Calculated properties

WPb$_{2}$CaO$_{6}$ [#12]
functional: r²SCAN
electron effective mass: 0.83 mₑ

MgCaPH [#166]
functional: PBEsol
electron effective mass: 0.49 mₑ

Pt$_{3}$ZrMg$_{2}$ [#123]
functional: HSE06
remark: without LO-TO splitting
highest phonon wavenumber at q = 0 (without LO–TO splitting): 320 cm-1

AlCuRuMo$_{5}$ [#25]
functional: r²SCAN
intrinsic resistivity at 300 K: 40.6 μΩ·cm

Pt2CuZn [P4/mmm]
functional: TPSS
density of states N(E) averaged over approximately E$_{F}$ ± 0.2 eV: 0.454 states/eV per atom
avg. Fermi velocity v$_{F}$: 5.838 10⁵ m/s

TiSi4C5 [I-4m2]
functional: PET-OMAD-S (machine-learned potential)
heat of formation: -0.18 eV/atom

ordered Hg$_{0.6}$Zn$_{0.4}$Te [#119]
functional: r²SCAN+rVV10
theoretical bandgap energy: 0.28 eV

InBiSrBaS$_{5}$ [#36]
functional: r²SCAN
average distance from Sr to its 8 nearest neighbors: 3.211 angstrom

Nb$_{2}$Ti$_{2}$C$_{3}$ [#139]
functional: vdW-DF-cx
density of states N(E) averaged over approximately E$_{F}$ ± 0.2 eV: 0.608 states/eV per atom

kesterite-type ZnCu$_{2}$GeTe$_{4}$, -1% biaxial strain parallel to (001)
functional: PBEsol
remark: without LO-TO splitting
highest phonon wavenumber at q = 0 (without LO–TO splitting): 215 cm-1

Hf2ZrCo3Zn3In3 [Imm2]
functional: r²SCAN
heat of formation: -0.14 eV/atom

tetragonal HfSrO$_{3}$ [#140], +2% biaxial strain parallel to (001)
functional: DD-RSH-CAM
theoretical bandgap energy: 6.88 eV
measured: unstrained HfSrO3 (cubic perovskite, Pm-3m): band gap 6.1 eV

CaO$_{2}$ [#71]
functional: LDA
static dielectric constant: 9.2

ordered Ba$_{2.5}$Sr$_{0.5}$BPO$_{3}$ [#187]
functional: r²SCAN+D3(BJ)
static dielectric constant: 13.7

Ba2In3Ge [R-3m]
functional: PET-MAD-S 1.6 (machine-learned potential)
volume: 29.7 Å^3/atom

TiSi2-type Al$_{2}$Ru, uniaxial ε_[010] = +1.5%, ε$_{⊥}$ = 0
functional: PBEsol
elastic strain energy: 2.985 meV per atom
uniaxial stress (tension positive): 4.717 GPa

NiPdLaP$_{2}$ [#119]
functional: HSE06
theoretical bandgap energy: 0.00 eV

Pd$_{3}$ScAl$_{2}$ [#123]
functional: r²SCAN
ρλ along the c-axis: 20.20 10⁻¹⁶ Ω m²

CeC$_{2}$ [#139]
functional: r²SCAN
softest optical mode frequency at q = 0 (negative if unstable): 322.9 cm-1

Pb2SiGe3 [P3m1]
functional: HSE03
theoretical bandgap energy: 0.00 eV

ScMgB$_{4}$ [#51], superlattice with a 2 + 2 repeat
functional: r²SCAN+D3(BJ)
volume: 9.7 Å^3/atom

NiPt$_{2}$Ta [#119]
functional: HSE06
volume: 14.4 Å^3/atom

ordered Cs$_{0.5}$Rb$_{0.5}$LiSe [#99]
functional: PET-OMat-S (machine-learned potential)
Hill shear modulus: 11.50 GPa
VRH-averaged elastic modulus E: 28.41 GPa
C$_{11}$: 37.55 GPa
C$_{12}$: 11.27 GPa
C$_{13}$: 11.85 GPa
C$_{33}$: 21.60 GPa

V$_{2}$ScYO$_{8}$ [#82]
functional: TASK
theoretical bandgap energy: 3.21 eV

ZrLi$_{2}$Ag$_{2}$O$_{4}$ [#12]
functional: PBEsol
heat of formation: -1.73 eV/atom

ordered Nb$_{0.125}$Ta$_{0.875}$ [#123]
functional: HSE06
theoretical bandgap energy: 0.00 eV

chalcostibite CuSbS$_{2}$
functional: HSE06
theoretical E$_{g}$ (direct): 1.604 eV
measured: smallest direct gap 1.45 eV (powder, diffuse reflectance)

CoCaGeSi$_{2}$ [#107]
functional: AM05
density of states N(E) averaged over approximately E$_{F}$ ± 0.2 eV: 0.376 states/eV per atom

CuIr3 [Cmmm]
functional: BEEF-vdW
volume: 14.2 Å^3/atom

CdHgBeSe$_{3}$ [#44]
functional: HSE06
theoretical E$_{g}$ (direct): 1.310 eV

La2Si3 [Imm2]
functional: LDA
density of states N(E) averaged over approximately E$_{F}$ ± 0.2 eV: 0.347 states/eV per atom

Li$_{2}$BrClF$_{8}$ [#81]
functional: PBEsol
polycrystalline transverse sound velocity: 1.318 km s⁻¹
Debye characteristic temperature from elastic data: 174.6 K